Calculated properties

Al1 P1 Ru2 (Cmcm) by hybrid DFT (HSE06) → calculated band-gap energy 0.0 eV
shandite Ni3Sn2S2 by hybrid DFT (HSE06) → calculated band-gap energy 0.0 eV; vs measured: band gap 0 eV (metallic, no gap)
Mg1 O12 Si4 Ti2 (P1) by hybrid DFT (HSE06) → calculated band-gap energy 2.6 eV
rocksalt calcium telluride by GW (G0W0 from r2SCAN) → calculated band-gap energy 3.2 eV; vs measured: optical gap 4.1 eV
As1 O4 V1 (Pnna) by hybrid DFT (HSE06) → calculated band-gap energy 2.5 eV
Ca1 Cl6 Cs2 Hg1 (Fm-3m) by hybrid DFT (HSE06) → calculated band-gap energy 4.0 eV
Al1 Na2 O6 Os1 (Fm-3m) by DFT (r2SCAN) → calculated band-gap energy 0.0 eV
Np1 O6 Tl3 (Fm-3m) by hybrid DFT (HSE06) → calculated band-gap energy 1.5 eV
Cr1 Cu1 In2 Rh4 (P4/mmm) by DFT (r2SCAN) → calculated band-gap energy 0.0 eV
Br2 Ge1 Hg1 (R3m) by hybrid DFT (HSE06) → calculated band-gap energy 2.0 eV
Ge1 Nb3 Te6 (Pnma) by r2SCAN+rVV10 → calculated band-gap energy 0.0 eV
Ca1 Sb2 Sr3 (Ibam) by hybrid DFT (HSE06) → calculated band-gap energy 0.0 eV